Task: estimate the MS2 result for rocksalt barium telluride [Fm-3m, #225] (remark: without LO-TO splitting).
Answer: ω_max(Γ) 93 cm-1

Q: What does PET-OMAD-S (machine-learned potential) give for AlInSc2N4 [P2/m, #10] (remark: without LO-TO splitting)?
A: The ω_max(Γ) is 671 cm-1.

Q: What does GGA-PBE give for ordered In0.2Al0.8P [R3m, #160] (-1% uniaxial strain along [0001]) (remark: without LO-TO splitting)?
A: The ω_max(Γ) is 463 cm-1.

Task: estimate the GFN1-xTB (tight binding) result for ordered Si0.5Ge0.5 [P-3m1, #164] (-1.2% biaxial strain in the (0001) plane) (remark: without LO-TO splitting).
Answer: ω_max(Γ) 447 cm-1
In the lab, Si0.5Ge0.5 (diamond-type random alloy, Fd-3m) shows a highest zone-centre phonon of 490 cm⁻¹ (film, 300 K, Raman scattering).

Task: estimate the PBE+D3(BJ) result for ordered GaP0.5Sb0.5 [P-4m2, #115] (+1% biaxial strain in the (001) plane) (remark: without LO-TO splitting).
Answer: ω_max(Γ) 325 cm-1

Q: What does PET-OMat-S (machine-learned potential) give for Li2PtP2O7 [Imma] (remark: without LO-TO splitting)?
A: The ω_max(Γ) is 1149 cm-1.

Task: estimate the GGA-PBE result for hcp titanium (+2.4% biaxial strain in the (0001) plane, other dimensions held) (remark: without LO-TO splitting).
Answer: ω_max(Γ) 170 cm-1

Q: What does GGA-PBEsol give for CoAlO3 [R-3] (remark: without LO-TO splitting)?
A: The ω_max(Γ) is 722 cm-1.

Q: What does GGA-PBEsol give for Sn3Se2Te [P-3m1, #164] (+1.5% biaxial strain in the (0001) plane) (remark: without LO-TO splitting)?
A: The ω_max(Γ) is 149 cm-1.

Q: What does SevenNet-l3i5 (machine-learned potential) give for ordered Sc0.25Ga0.75N [Pm-3m, #221] (remark: without LO-TO splitting)?
A: The ω_max(Γ) is 545 cm-1.

Task: estimate the SevenNet-l3i5+D3(BJ) (machine-learned potential) result for SnAl2ZnO6 [P-3m1, #164] (-1% biaxial strain in the (0001) plane) (remark: without LO-TO splitting).
Answer: ω_max(Γ) 885 cm-1

Task: estimate the PET-OMat-S (machine-learned potential) result for VTiCa2O6 [P4/mmm, #123] (remark: without LO-TO splitting).
Answer: ω_max(Γ) 789 cm-1

Q: What does MACE-MPA-0 (machine-learned potential) give for Ba2CsPI2 [P-6m2, #187] (+1.12% shear strain between [0001] and [11-20]) (remark: without LO-TO splitting)?
A: The ω_max(Γ) is 199 cm-1.

Q: What does GGA-PBE give for ordered Mg0.75Zn0.25O [P-43m, #215] (-1.5% biaxial strain in the (001) plane) (remark: without LO-TO splitting)?
A: The ω_max(Γ) is 532 cm-1.

Task: estimate the PET-OMAD-S+D3(BJ) (machine-learned potential) result for Sc2GaInN4 [P-42m, #111] (remark: without LO-TO splitting).
Answer: ω_max(Γ) 634 cm-1

Task: estimate the SevenNet-l3i5 (machine-learned potential) result for PbAgGd [P6_3/mmc, #194] (remark: without LO-TO splitting).
Answer: ω_max(Γ) 141 cm-1